First-principles data

We ran r2SCAN on ScIn2Sn (#139) (nonmagnetic calculation) and found that its K0 is 67 GPa. When TlFeI3 (#62) is calculated with r2SCAN+U, the ΔHf is -0.56 eV atom⁻¹. As measured, MnO (manganosite, Fm-3m) has a formation enthalpy of -385.22 kJ/mol (298 K, calorimetry). When MnO (C2/m) is calculated with r2SCAN, the ΔHf is -1.87 eV atom⁻¹. We ran r2SCAN0 on BaSr2PbF8 (#139) and found that its ΔHf is -3.86 eV atom⁻¹. We ran r2SCAN on W2Re2C3 (#166) and found that its ρ_calc is 16.97 g/cc, its E_compound − E_competing phases is 78 meV atom⁻¹, its cohesive energy per atom is 7.75 eV atom⁻¹ and its N(EF) is 0.30 per eV per atom. We ran HSE06 on Ca2GeSiN4 (#82) and found that its mean atomic volume is 12.6 Å³ per atom. When CaCdF4 (#123) is calculated with r2SCAN, the mean atomic volume is 13.2 Å³ per atom. We ran r2SCAN on La2IrSi (Cmc21) and found that its calculated band gap is 0.00 eV. We ran r2SCAN+rVV10 on C2H8B6O9 (P3121) and found that its ρ_calc is 1.36 g/cc, its E_compound − E_competing phases is 44 meV atom⁻¹ and its cohesive energy per atom is 5.51 eV atom⁻¹. When MnCuP (#129) is calculated with HSE06+D3, the ρ_calc is 6.11 g/cc. Experiment gives BaAg2SnS4 (I222) a volume of 24.78 Å³/atom (diffraction). When BaAg2SnS4 (I222) is calculated with r2SCAN+rVV10, the mean atomic volume is 24.7 Å³ per atom. We ran PBE on CePd2As2 (P4/nmm) and found that its ΔHf is -0.85 eV atom⁻¹. When CoGaS2Cl (#21) is calculated with r2SCAN, the total magnetic moment per atom is 0.00 μ_B/atom. We ran PBE on USbO5 (#51) and found that its ρ_calc is 7.26 g/cc, its E_compound − E_competing phases is 134 meV atom⁻¹, its cohesive energy per atom is 5.69 eV atom⁻¹ and its N(EF) is 0.46 per eV per atom. Experiment gives Tl3PS4 (Pnma) a volume of 26.53 Å³/atom (diffraction). We ran r2SCAN+rVV10 on Tl3PS4 (#36) and found that its mean atomic volume is 27.1 Å³ per atom. We ran PBE0 on KPbF3 (#36) and found that its calculated band gap is 5.55 eV. When Zr6Ni2Sn (#71) is calculated with r2SCAN, the total magnetic moment per atom is 0.16 μ_B/atom. We ran PBE on WCoB (#62) and found that its shear modulus G is 195.8 GPa and its E is 491 GPa. When KInSn2Se6 (#1) is calculated with r2SCAN+rVV10, the mean atomic volume is 31.0 Å³ per atom. When CdGeP2 (P-4m2) is calculated with r2SCAN, the total magnetic moment per atom is 0.00 μ_B/atom. When K2AgCoF6 (#14) is calculated with r2SCAN+rVV10, the ΔHf is -2.42 eV atom⁻¹. When RbPb2ClF4 (#123) is calculated with the Bethe-Salpeter equation (on r2SCAN's bands), the BSE binding energy of the lowest singlet exciton is 0.577 eV, the energy of the first bright exciton relative to the lowest singlet exciton is 0.000 meV, the total oscillator strength of the first bright excitonic transition is 0.27 per nm³, the oscillator strength of the first bright exciton along its strongest polarization direction is 0.8 per nm³ and the ΔEST is 208.6 meV. When Ho4CoNi3 (#6) is calculated with r2SCAN, the ρ_calc is 9.50 g/cc, the E_compound − E_competing phases is 31 meV atom⁻¹ and the N(EF) is 0.66 per eV per atom. We ran r2SCAN+rVV10 on RbKPtC2 (#11) and found that its ΔHf is -0.13 eV atom⁻¹.